DFT results

Compound & Space group & Case & Functional & Remark & Result & measured \\
\hline
rhombohedral CaIn$_{2}$SnO$_{6}$ & R$\bar{3}$ & - & r²SCAN & doubtful & hole conductivity effective mass (directional harmonic mean) 1.799 m_0 & - \\
TiW4Si3C8 & P3m1 & - & HSE06 & - & average DOS within approximately ±0.4 eV of the Fermi level 0.312 states/eV per atom & - \\
monoclinic ordered Cd$_{0.5}$Zn$_{0.5}$Se$_{0.75}$Te$_{0.25}$ & C2 & -1% biaxial strain in the (001) plane & HSE06 & - & electron effective mass 0.12 m_0 & - \\
Cl₃FeRb & Pm3̄m, cubic & - & r²SCAN & - & total magnetic moment per atom 0.00 μB per atom & - \\
tetragonal ordered GeSe$_{0.5}$Te$_{0.5}$ & P4/mmm & - & PBEsol & - & theoretical energy gap 0.00 eV & - \\
tetragonal Fe$_{6}$CoSi & P4/mmm & +1.5% biaxial strain in the (110) plane & OFR2 & - & average DOS within approximately ±0.2 eV of the Fermi level 0.720 states/eV per atom; spin polarization near the Fermi level -27.86 %; largest atomic spin magnetic moment 2.396 μB & - \\
hexagonal VRu$_{3}$ & P6$_{3}$/mmc & +1.8% shear strain between [0001] and [11-20] & LDA & - & average DOS within approximately ±0.2 eV of the Fermi level 1.358 states/eV per atom & - \\
orthorhombic Li$_{2}$SnO$_{3}$ (lithium metastannate) & Cmc2$_{1}$ & - & r²SCAN & - & hole conductivity effective mass (directional harmonic mean) 1.424 m_0 & - \\
orthorhombic ScHfAu$_{4}$Si$_{2}$ & Amm2 & - & r²SCAN+rVV10 & - & E$_{f}$ -0.50 eV per atom & - \\
B20 ruthenium monosilicide & - & +2.4% uniaxial strain along [110], other dimensions held & HSE06 & - & theoretical energy gap 0.69 eV & unstrained RuSi (P213): band gap 0.31 eV (activated resistivity) \\
tetragonal Li$_{5}$PTe & P4/mmm & on the lattice of Li5PSe & HSE12 & - & theoretical energy gap 2.03 eV & - \\
C40 vanadium disilicide & P6$_{4}$22 & - & PBEsol & - & elastic stiffness c33 467.4 GPa; elastic stiffness c44 140.1 GPa; ν$_{H}$ 0.172; polycrystalline P-wave velocity 9.145 km/s; polycrystalline transverse sound velocity 5.753 km/s; Debye temperature (elastic) 813.5 K & C33 422.3 GPa (experimental value quoted from Chu et al. 1996), C44 135.7 GPa (experimental value quoted from Chu et al. 1996), Poisson's ratio 0.158 (single crystal, Hill average of measured single-crystal elastic constants), longitudinal speed of sound 8.757 km/s (ultrasonic), transverse speed of sound 5.535 km/s (ultrasonic), Debye temperature 665 K (calorimetric, low-temperature specific heat) \\